Computed values

Compound	Space group	System	Method	Result	measured
LaNiGa	P2_1/c	-	DFT (PBE)	cell volume per atom 20.9 A^3/atom	volume 20.64 Å³/atom (diffraction)
ZnAl2O4 spinel	Fd-3m	(001) in-plane biaxial strain of -1.2%	DFT (r2SCAN)	m_e* 0.37 mₑ	-
PdAu4Cu3Sn4	C2/m	-1.6% uniaxial strain along [010]	DFT (PBE)	longest Cu bond length in the first coordination shell 2.963 Å; average strain perpendicular to the loading direction 0.701 %	-
HfV	P-6m2	at 10 GPa	LDA (VWN)	density of states within about 0.2 eV of the Fermi energy 1.647 states/eV per atom; mean magnitude of the group velocity on the Fermi surface 2.219 10⁵ m/s; spin polarization near the Fermi level 11.76 %; maximum spin magnetic moment on a single atom 0.620 μ_B	-